First-principles data

When PtHf3 [Pm-3n, No. 223] is calculated with HISS, the mean atomic volume is 19.6 Å^3/atom.

When Hf3Si [Pmmn, No. 59] is calculated with r²SCAN, the mean atomic volume is 19.2 Å^3/atom.

When AgLiC2 [P-6m2, No. 187] is calculated with HSE12, the mean atomic volume is 16.9 Å^3/atom.

We ran rigid-ion Morse (force field) on SnCr2MnO6 [R3, No. 146] and found that its mean atomic volume is 10.9 Å^3/atom.

We ran HSE06+D3 on GeBr4 [C2/c, No. 15] and found that its mean atomic volume is 38.8 Å^3/atom. Experiment gives GeBr4 (P21/c) a volume of 34.68 Å³/atom (93 K, diffraction).

We ran GFN1-xTB (tight binding) on simple hexagonal Si (started as Cmcm) and found that its mean atomic volume is 16.6 Å^3/atom. Measurements on Si (Fd-3m) find a volume of 20.02 Å³/atom (298 K, diffraction).

When MgAl2O4 [Cmcm] (+1.2% biaxial strain in the (001) plane) is calculated with r²SCAN, the mean atomic volume is 8.6 Å^3/atom. In experiments on unstrained MgAl2O4 (Fd-3m), the volume is 9.87 Å³/atom (diffraction).

When Ga8P4As3Sb [P3m1, No. 156] (-1% uniaxial strain along [11-20]) is calculated with r²SCAN, the mean atomic volume is 22.0 Å^3/atom.

We ran PBEsol on MgSnPb3Te5 [R3m, No. 160] (-3% uniaxial strain along [11-20]) and found that its mean atomic volume is 31.1 Å^3/atom.

When BiSnLi8Ba4As6 [I-42m, No. 121] is calculated with PBEsol, the mean atomic volume is 22.5 Å^3/atom.

We ran PET-MAD-S 1.6+D3(BJ) (machine-learned potential) on HgZn4SeTe4 [P1, No. 1] (+1.6% biaxial strain in the (001) plane) and found that its mean atomic volume is 28.4 Å^3/atom.

When WHfO5 [Pm, No. 6] (+1% biaxial strain in the (001) plane) is calculated with PET-OMat-S (machine-learned potential), the mean atomic volume is 13.5 Å^3/atom.

When C6H12N2Te4 [P-1, No. 2] is calculated with PBEsol+D3(BJ), the mean atomic volume is 12.3 Å^3/atom.

We ran PBEsol on Ga2Ni12WTa [I4/mmm, No. 139] and found that its mean atomic volume is 11.3 Å^3/atom.

We ran SevenNet-l3i5 (machine-learned potential) on AlScLa2O6 [C2/m, No. 12] and found that its mean atomic volume is 12.3 Å^3/atom.

When SrB2PbO6 [R-3, No. 148] (-1.5% biaxial strain in the (0001) plane) is calculated with HSE06, the mean atomic volume is 12.5 Å^3/atom.